Calculations on C₆H₆BrN [P2₁/m] (at 1.5 GPa) with rVV10 yield a volume of 10 Å³ per atom. In the lab, C6H6BrN (P21/m) at ambient pressure shows a volume of 11.43 Å³/atom (120 K, diffraction).